Simulation summary

La4B6O15 (I-43d, cubic) by HSE06 → formation enthalpy -2.91 eV per atom
KBa2SrCrTiRu2O12 (P2_1/m, monoclinic) by r²SCAN → shear modulus 55 GPa, Young's modulus 146 GPa
TiRu2O6 (Pnnm) by r2SCAN+U → atomic volume 10.6 Å³/atom
ZnFeInO4 (C2/m, monoclinic) by r2SCAN+U → formation enthalpy -1.79 eV per atom
GaHf3N5 (Cmcm, orthorhombic) by r²SCAN → atomic volume 11.3 Å³/atom
ordered Li2SrFeAlAs2.75P0.25 (Cmm2, orthorhombic) by r²SCAN → calculated Eg 0.00 eV
RbSrI3 (Cmcm, orthorhombic) by HSE06 → calculated Eg 4.84 eV
Ti2WCo9 (P-3m1, trigonal), double counting: fixed, bands: r2scan, kelvin: 600 by r2SCAN+DMFT at 600 K with a fixed double counting, paramagnetic → paramagnetic DMFT band gap 0.0 eV, correlation-induced mass enhancement calculated with DMFT 1.40, largest long-time local moment (z component, paramagnetic DMFT) 0.17 Bohr magnetons, largest single-axis instantaneous local moment from dynamical mean-field theory 1.58 Bohr magnetons
SrCa2LaLuFe2Nb2As2N6S (I4mm, tetragonal), double counting: fixed, bands: r2scan, kelvin: 600 by r2SCAN+DMFT at 600 K with a fixed double counting → DMFT magnetic-ion character of the band-edge states (lesser of the two edge values, 0 if there is no gap or a broad band defines it) 0.00 %
V3Mn4Ga (R3) by r²SCAN → incompressibility 87 GPa
AgSbS2 (R-3m, rhombohedral) by r²SCAN → atomic volume 21.3 Å³/atom; vs measured: AgSbS2 (C2/c): volume = 23.17 Å³/atom (diffraction)
ZnBe5N4 (P3m1) by r²SCAN → incompressibility 208 GPa
Ca2SbN3 (C2/m, monoclinic) by r²SCAN → incompressibility 138 GPa
Fe2Co3Sn (C2/m, monoclinic) by r²SCAN → shear modulus 79 GPa, Young's modulus 203 GPa
Ga3Se4 (C2/m) by r2SCAN+rVV10 → ρ_calc 4.78 g/cm3, decomposition energy ΔEd (compound minus competing phases) 22 meV/atom, cohesive energy (E_coh) 3.51 eV per atom
ZnMnGeO4 (Pnma), (201) surface by r2SCAN+U+rVV10 → E_surf 1.08 J/m2
LiFeP2O7(011) slab (P-1, triclinic) by r2SCAN+U → valence band maximum below the vacuum level 8.24 eV
CuCd3Os4O14 (C2) by r2SCAN+U → atomic volume 11.8 Å³/atom
HoOCl (Pmmn, orthorhombic) by r2SCAN+rVV10 (remark: 4f moments left out) → magnetic moment per atom 0.00 μB per atom
YSi2N3 (P6_322, hexagonal) by r²SCAN → magnetic moment per atom 0.00 μB per atom
Sr3MgSi8 (P-3m1, trigonal) by HSE06 → calculated Eg 0.75 eV
AlPO4 (Pm, monoclinic) by r²SCAN → optical dielectric constant calculated with r2SCAN 2.23; vs measured: AlPO4 (P3221): electronic permittivity = 2.32 (in the basal plane, optical value quoted from Weber's handbook)
FeTiSnO6 (P2_1, monoclinic) by r2SCAN+U+rVV10 → calculated smallest valence-to-conduction band separation at the same k-point 0.37 eV
InRhVO6 (P4_2nm, tetragonal) by r²SCAN → largest site-resolved magnetic moment 0.48 Bohr magnetons, saturation magnetization 0.12 T, absolute DOS spin polarization at EF 100 %, energy of the lowest non-ferromagnetic order relative to the ferromagnetic state 11 meV per magnetic atom